Computed values

Q: What does r2SCAN+D3(BJ) give for F2 H1 P1 (P2₁2₁2₁, no. 19) (-0.75% biaxial strain in the (001) plane)?
A: The hole conductivity effective mass (directional harmonic mean) is 1.105 m_e, the E_strain is 0.525 meV/atom and the mean in-plane stress σ∥ (positive = tensile) is -0.252 GPa.

Task: estimate the PBE+D3(BJ) result for Hf2 S1 Se5 Zr1 (P3m1, no. 156) (+1.5% biaxial strain in the (0001) plane, other dimensions held).
Answer: E_strain 4.664 meV/atom and mean in-plane stress σ∥ (positive = tensile) 2.082 GPa

Task: estimate the PBE result for a sheet of HfSTe (remark: doubtful).
Answer: electron affinity (EA) 5.28 eV

Q: What does r2SCAN give for Cd1 In4 O8 Zn1 (F4̄3m, no. 216) (+1.5% uniaxial strain along [001])?
A: The average electron effective mass is 0.20 m_e.

Q: What does PET-MAD-S 1.6 (machine-learned potential) give for In4 O7 V2 (P3̄m1, no. 164)?
A: The cell volume per atom is 17.6 Å³/atom.

Task: estimate the PET-OMAD-S (machine-learned potential) result for NiAs-type MoN (P63/mmc).
Answer: cell volume per atom 9.8 Å³/atom
In experiments on MoN (P63mc), the volume is 10.01 Å³/atom (diffraction).

Q: What does PBEsol give for Ni1 Sb1 (F4̄3m, no. 216)?
A: The crystal density is 6.757 g/cm3, the avg. NN distance rNN is 2.433 Å, the lattice constant a is 5.619 Å and the shortest Ni nearest-neighbor distance is 2.433 Å.
When Ni1 Sb1 (hexagonal, P63/mmc) is measured, the density is 8.74 g/cm³ (298 K).

Q: What does PBEsol give for Hf1 O4 V1 (R3̄m, no. 166)?
A: The cell volume per atom is 9.6 Å³/atom.

Q: What does PBEsol give for cubic BaFeO3 (Pm-3m)?
A: The bulk modulus is 155 GPa.
Experimentally, BaFeO3 (Pm-3m) has a bulk modulus of 120 GPa (powder X-ray diffraction in a diamond-anvil cell to 50 GPa).

Task: estimate the PET-MAD-S 1.6 (machine-learned potential) result for Ag2 Br1 Cl1 (Imma, no. 74).
Answer: cell volume per atom 22.9 Å³/atom

Task: estimate the PET-MAD-S 1.6 (machine-learned potential) result for Cs1 F2 I1 Pb1 (Pmmm, no. 47).
Answer: E_form -2.25 eV per atom

Q: What does revPBE give for Ga2 Ge1 O7 Si1 (Cm, no. 8) (on the lattice of In2GeSiO7)?
A: The calculated bandgap is 1.72 eV.

Task: estimate the PBE result for MgZn2S2Se (P3m1) (-3% biaxial strain in the (0001) plane).
Answer: ε(0) 8.5

Task: estimate the HSE06 result for Au2 In1 N1 (P4/mmm, no. 123).
Answer: calculated bandgap 0.00 eV

Q: What does PBEsol give for Ga1 In1 S3 (C2/m, no. 12) (remark: doubtful: the gap is so narrow that the bands may be inverted)?
A: The hole conductivity effective mass (directional harmonic mean) is 0.172 m_e.

Q: What does vdW-DF-C09 give for WMoO6 (Amm2) (+3% biaxial strain in the (001) plane, other dimensions held)?
A: The E_strain is 32.84 meV/atom and the mean in-plane stress σ∥ (positive = tensile) is 13.72 GPa.